| Compound | Symmetry | System | Method | Volume [Å³ per atom] | expt. |
|---|---|---|---|---|---|
| NbMoN | No. 129 | - | LDA | 12.1 | - |
| NaGaAs | No. 12 | (001) biaxial strain, ε = -2% | PBEsol | 22.6 | - |
| Sr₂Au₃Pb | No. 166 | - | PET-OMat-S (machine-learned potential) | 25.9 | - |
| Cs₂MoO₂S₂ | No. 15 | (001) biaxial strain, ε = -1.2% | PBEsol | 27.7 | - |
| NiAs-type cobalt monosulfide | - | - | LDA | 11.6 | volume = 12.66 Å³/atom (diffraction) |
| LaAgZn₂ | No. 160 | - | MACE-MPA-0 (machine-learned potential) | 22.3 | - |
| SrScIn | No. 129 | - | HSEsol | 31.5 | - |
| SnGe₄ | No. 160 | - | r2SCAN | 25.2 | - |